Within r²SCAN, Ir9 O1 (Pmmn) is found to have a formation energy of 0.01 eV per atom.
BaPd2Si2 (I4/mmm) was studied in r²SCAN, where its formation energy equals -0.68 eV per atom.
Be2(BO3)F (R-3c) was studied in r²SCAN, where its formation energy equals -3.01 eV per atom.
Within r²SCAN, Nb4 S4 Si1 (Ibam) (nonmagnetic calculation) is found to have a formation energy of -1.08 eV per atom.
Within r2SCAN+rVV10, MgSc2Nb4S3 (I4/mmm) is found to have a formation energy of -1.05 eV per atom.
Au1 Rh1 Zn1 (Pmma) was studied in r²SCAN, where its formation energy equals -0.22 eV per atom.
Within r2SCAN+rVV10, Cl6 Pb1 Th1 (P-31c) is found to have a formation energy of -2.09 eV per atom.
Mg2 Ni1 O3 (P4/mmm) was studied in HSE, where its formation energy equals -2.37 eV per atom.
Ba2 Ge1 Pd1 (P2$_1$/m) was studied in r²SCAN, where its formation energy equals -0.68 eV per atom.
Within r²SCAN, I1 O1 Pr1 (P4/nmm) is found to have a formation energy of -2.93 eV per atom.
Within r²SCAN, Au3 Na1 O6 Zr2 (C2/m) is found to have a formation energy of -2.09 eV per atom.
Within r2SCAN+rVV10, Cs2 Hg1 S4 Sn1 (Pbca) is found to have a formation energy of -0.88 eV per atom.
Within r2SCAN+rVV10, Ge1 Mg3 Te1 (P4/nmm) is found to have a formation energy of -0.57 eV per atom.
ScTiN (P-3m1) was studied in r²SCAN, where its formation energy equals -1.39 eV per atom.
Within r²SCAN, Sn3 Y1 (Amm2) is found to have a formation energy of -0.36 eV per atom. Experimentally, Sn3 Y1 (Pm-3m) has a formation enthalpy of -209.2 kJ/mol (calorimetry).
Ag2 Be1 S2 Se2 Si1 (Pc) was studied in r2SCAN+rVV10, where its formation energy equals -0.55 eV per atom.